{"compound": "SrCaAgBi", "space_group": "F-43m", "system": "Pd_Ag center, 1 out of 8", "method": "HSE06", "remark": "doubtful", "calculated widest DOS gap near the Fermi level E_F [eV]": 0.447, "calculated HOMO-LUMO energy gap ΔE_HL [eV]": 0.000}
{"compound": "Zr3TiO8", "space_group": "P-43m", "system": "Hf_Ti center, 1 out of 4", "method": "HSE12", "calculated widest DOS gap near the Fermi level E_F [eV]": 5.835, "calculated HOMO-LUMO energy gap ΔE_HL [eV]": 5.835}
{"compound": "B3As2Sb", "space_group": "I-4m2", "method": "HSE06", "calculated widest DOS gap near the Fermi level E_F [eV]": 1.456, "calculated HOMO-LUMO energy gap ΔE_HL [eV]": 1.456}
{"compound": "TiSn3S6Se2", "space_group": "C2", "system": "Sb_Se center, 1 out of 4", "method": "HSE06", "calculated widest DOS gap near the Fermi level E_F [eV]": 0.224, "calculated HOMO-LUMO energy gap ΔE_HL [eV]": 0.000}
{"compound": "YSc6GaN8", "space_group": "Pmm2", "system": "As substituting for N (site 4 of 8), 1 in 16", "method": "HSE06", "calculated widest DOS gap near the Fermi level E_F [eV]": 0.614, "calculated HOMO-LUMO energy gap ΔE_HL [eV]": 0.614}
{"compound": "Mg2GaAl3O8", "space_group": "R3m", "system": "neutral Mg_Al center, 56-site supercell", "method": "HSE06", "calculated widest DOS gap near the Fermi level E_F [eV]": 4.943, "calculated HOMO-LUMO energy gap ΔE_HL [eV]": 0.458, "total spin magnetic moment of the cell [μ_B]": 1, "maximum site-projected spin moment [μ_B]": 0.227}
{"compound": "AgAlO2", "space_group": "P63/mmc", "system": "Li substituting for Ag, 1 in 8", "method": "r2SCAN", "calculated widest DOS gap near the Fermi level E_F [eV]": 2.124, "calculated HOMO-LUMO energy gap ΔE_HL [eV]": 2.124, "expt.": "undoped AgAlO2 (orthorhombic β, Pna21): band gap = 2.95 eV"}
{"compound": "Ga4PAsSb2", "space_group": "Cm", "method": "HSE06", "calculated widest DOS gap near the Fermi level E_F [eV]": 0.982, "calculated HOMO-LUMO energy gap ΔE_HL [eV]": 0.982}
{"compound": "BaRh2F12", "space_group": "P-1", "system": "neutral V_F center (site 5 of 6), 30-site supercell", "method": "PBE0-1/3", "remark": "doubtful", "calculated widest DOS gap near the Fermi level E_F [eV]": 2.711}
{"compound": "CdHgTe2", "space_group": "P2_1/c", "system": "neutral V_Te center (site 2 of 2), 32-site supercell", "method": "DSH", "calculated widest DOS gap near the Fermi level E_F [eV]": 1.449, "calculated HOMO-LUMO energy gap ΔE_HL [eV]": 1.449}
{"compound": "pyrochlore gadolinium titanate", "system": "Ti-site vanadium, 1 out of 8", "method": "M06-SX", "remark": "doubtful", "calculated widest DOS gap near the Fermi level E_F [eV]": 3.672, "expt.": "undoped Gd2Ti2O7 (cubic pyrochlore, Fd-3m): band gap = 3.5 eV"}
{"compound": "Ge2N2O", "space_group": "Cmc2_1", "method": "HSE06", "calculated widest DOS gap near the Fermi level E_F [eV]": 4.477, "calculated HOMO-LUMO energy gap ΔE_HL [eV]": 4.477}
{"compound": "alpha-Ga2O3", "space_group": "R-3c", "system": "Se substituting for Ga, 1 in 16", "method": "HISS", "calculated widest DOS gap near the Fermi level E_F [eV]": 2.945, "calculated HOMO-LUMO energy gap ΔE_HL [eV]": 2.945, "total spin magnetic moment of the cell [μ_B]": 1, "maximum site-projected spin moment [μ_B]": 0.317, "expt.": "undoped Ga2O3 (α, corundum, R-3c): band gap = 5.1 eV"}
{"compound": "RuGaF6", "space_group": "R-3", "system": "neutral Ga-on-Ru antisite, 32-atom cell", "method": "HSE06", "remark": "doubtful", "calculated widest DOS gap near the Fermi level E_F [eV]": 2.803}
{"compound": "InGa2AlP4", "space_group": "P1", "method": "PBEsol", "calculated widest DOS gap near the Fermi level E_F [eV]": 0.477, "calculated HOMO-LUMO energy gap ΔE_HL [eV]": 0.477}
{"compound": "Cd3Hg2S4Se", "space_group": "F222", "system": "Zn_Cd center (site 2 of 2), 1 out of 9", "method": "HSE06", "calculated widest DOS gap near the Fermi level E_F [eV]": 1.029, "calculated HOMO-LUMO energy gap ΔE_HL [eV]": 1.029}
{"compound": "stannite-type copper zinc germanium selenide", "method": "optB88-vdW", "calculated widest DOS gap near the Fermi level E_F [eV]": 0.458, "calculated HOMO-LUMO energy gap ΔE_HL [eV]": 0.000, "expt.": "Cu2ZnGeSe4 (I-4): band gap = 1.38 eV (powder, diffuse reflectance)"}
{"compound": "YTiNO2", "space_group": "I2_12_12_1", "system": "C_N center, 1 out of 8", "method": "GW (G0W0 from HSE06)", "calculated widest DOS gap near the Fermi level E_F [eV]": 1.309, "calculated HOMO-LUMO energy gap ΔE_HL [eV]": 1.309}
{"compound": "InGa3Se4", "system": "neutral Se vacancy (site 2 of 4) in a sheet, 32-atom cell", "method": "HSE06", "calculated widest DOS gap near the Fermi level E_F [eV]": 1.469, "calculated HOMO-LUMO energy gap ΔE_HL [eV]": 1.469}
{"compound": "SrMg3SnN4", "space_group": "Cm", "method": "HSE06", "calculated widest DOS gap near the Fermi level E_F [eV]": 2.043, "calculated HOMO-LUMO energy gap ΔE_HL [eV]": 2.043}
{"compound": "Ni2GeO4 (nickel germanate)", "space_group": "Fd-3m", "system": "In_Ni center, 1 out of 8", "method": "HSE06", "remark": "doubtful: the moment doesn't fit the electron count, so bands are partly filled on this k-mesh", "calculated widest DOS gap near the Fermi level E_F [eV]": 3.060, "calculated HOMO-LUMO energy gap ΔE_HL [eV]": 0.000, "total spin magnetic moment of the cell [μ_B]": 13.5, "maximum site-projected spin moment [μ_B]": 1.713}
{"compound": "In5AlPSb5", "space_group": "P1", "method": "HSE06", "calculated widest DOS gap near the Fermi level E_F [eV]": 0.448, "calculated HOMO-LUMO energy gap ΔE_HL [eV]": 0.448}
{"compound": "Ba3V2O8", "space_group": "R-3m", "system": "Ge substituting for V, 1 in 8", "method": "MS-PBEl", "calculated widest DOS gap near the Fermi level E_F [eV]": 3.952, "calculated HOMO-LUMO energy gap ΔE_HL [eV]": 0.000, "expt.": "undoped Ba3V2O8 (R-3m): band gap = 3.8 eV (powder, diffuse reflectance)"}
{"compound": "BaAu2SiSe4", "space_group": "I222", "method": "HSE06", "calculated widest DOS gap near the Fermi level E_F [eV]": 1.581, "calculated HOMO-LUMO energy gap ΔE_HL [eV]": 1.581}